Computed values

At the LDA level, Fe2Mo in No. 194 shows a magnetic moment of 0.39 μB per atom.
According to SevenNet-l3i5+D3(BJ) (machine-learned potential), CS2 (carbon bisulfide) in No. 205 (+0.8% equibiaxial strain in (001)) has an energy relative to the unstrained cell of 0.036 meV/atom and a mean in-plane stress, positive in tension of 0.028 GPa.
According to PBEsol+U, Ga2CrTeO8 in No. 65 has a largest spin moment on one atom of 2.057 μB.
At the r2SCAN+D3(BJ)-ATM level, beta-lutetium disilicate (pressurized to 3 GPa) shows a hole mass (harmonic mean over directions) of 2.649 m_e.
According to rVV10, CO2 (carbon dioxide) in No. 166 (pressurized to 1.5 GPa) has a volume of 12.5 Å³ per atom. In experiments on CO2 (Pa-3) at ambient pressure, the volume is 14.82 Å³/atom (150 K, diffraction).
According to LDA, ZrAgZn in No. 189 ([0001]–[1-100] shear strain: +3.6%) has a density of states within about 0.2 eV of the Fermi level of 0.820 states/eV per atom.
At the OFR2 level, NbCoSi in No. 189 shows a density of states within about 0.2 eV of the Fermi level of 0.445 states/eV per atom.
According to SCAN, GeSiO4 in No. 216 has a calculated band gap of 5.00 eV.
According to PBEsol, LaY5As6 in No. 12 (+2% equibiaxial strain in (010)) has a density of states within about 0.4 eV of the Fermi level of 0.138 states/eV per atom, an energy relative to the unstrained cell of 9.053 meV/atom and a mean in-plane stress, positive in tension of 2.935 GPa.
At the r2SCAN level, BaAgLiSe2 in No. 67 (remark: doubtful) shows a hole mass (harmonic mean over directions) of 0.716 m_e.
At the PBEsol level, InSbP2O8 in C2/m shows a volume of 14.8 Å³ per atom.
According to PBEsol, GaAl6Sb4As3 in No. 160 (-1.5% equibiaxial strain in (0001)) has an electron effective mass of 0.08 electron masses.
According to MS2, CsRbSn2O3 in No. 166 ([1-100]–[0001] shear strain: +3.6%) has a calculated smallest direct gap of 1.297 eV.
At the r2SCAN+D3(BJ)-ATM level, C2H2N2O in No. 62 (pressurized to 2 GPa) shows a calculated band gap of 4.10 eV.
At the PBEsol level, Hf2FeCo2 in No. 71 shows a magnetic moment of 0.50 μB per atom.
At the WC level, V2GeO6 in C2/m (no spin) shows a calculated band gap of 0.00 eV.
At the PBEsol level, LiAgScAlS4 in No. 82 shows a static dielectric constant of 8.3.
At the r2SCAN level, MgTiN2 in No. 141 (remark: doubtful: the gap is so narrow that the bands may be crossed or inverted) shows a calculated smallest direct gap of 0.142 eV.
At the HSE06 level, NiIr2Cu21 in No. 10 shows a volume of 12.1 Å³ per atom.
According to CHGNet 0.3.0 (machine-learned potential), Pb2Mg6Se4Te3S in No. 42 (-1% equibiaxial strain in (001)) has an energy relative to the unstrained cell of 0.288 meV/atom and a mean in-plane stress, positive in tension of -0.143 GPa.
At the PET-OMat-S (machine-learned potential) level, Ni3Li in No. 25 shows a volume of 10.8 Å³ per atom.
At the HSE06 level, GaAl4P4As in No. 160 ([0001]–[11-20] shear strain: +1.2%) (remark: doubtful) shows an electron effective mass of 0.32 electron masses.
At the AM05 level, YbPt in Pm-3m (+1.2% biaxial strain in the (111) plane) shows a mean Fermi velocity of 0.374 10⁵ m/s.
According to HLE16, anti-Ruddlesden–Popper Ca4Bi2O ([001]–[100] shear strain: +2.4%) has an electron effective mass of 0.30 electron masses.